Computed values

At the revPBE level, WAsI in P-6m2 (at 3 GPa) shows a density of states within about 0.2 eV of the Fermi energy of 0.697 states/eV per atom.
At the GFN1-xTB (tight binding) level, Nb in Im-3m shows a mean atomic volume of 19.1 Å3/atom. Experiment gives it a volume of 18.56 Å³/atom (diffraction).
At the PET-OMat-S (machine-learned potential) level, HfZrSi2O8 in I-4m2 (-0.8% uniaxial strain along [100]) shows a strain energy per atom of 0.748 meV per atom and a uniaxial stress (tension positive) of -2.773 GPa.
At the rev-vdW-DF2 level, W3ZrSi5 in Cm shows a mean atomic volume of 15.1 Å3/atom.
At the LDA level, Cu2NiPbS4 in I-4 shows a density of states within about 0.2 eV of the Fermi energy of 0.672 states/eV per atom.
At the GW (G0W0 from PBE) level, WMoTe4 in P-6m2 (at 3 GPa) shows a calculated VBM–CBM gap of 0.84 eV.
According to r2SCAN, A15 niobium-germanium (+2% biaxial strain in the (110) plane) has a density of states within about 0.2 eV of the Fermi energy of 1.130 states/eV per atom, a strain energy per atom of 7.969 meV per atom and a mean biaxial stress (tension positive) of 4.458 GPa.
At the SCAN level, PdNiGeSi in Pmm2 (remark: doubtful: it includes the strain energy of another functional's geometry) shows a formation energy of -0.36 eV atom⁻¹.
According to rev-vdW-DF2, Sn2SSe in Amm2 has a CBM effective mass of 0.19 m_e.
At the LDA level, Zr2InSe3 in P-3m1 (remark: doubtful: it relaxed to a cell whose proportions differ from the given one's by over 8%) shows a mean atomic volume of 22.2 Å3/atom.
According to PET-OMat-S (machine-learned potential), Cd4ZnHgTe6 in Pm (+2.25% uniaxial strain along [010]) has a strain energy per atom of 2.112 meV per atom and a uniaxial stress (tension positive) of 0.851 GPa.
According to LDA, MnCrAl2 in Fm-3m has a calculated VBM–CBM gap of 0.00 eV.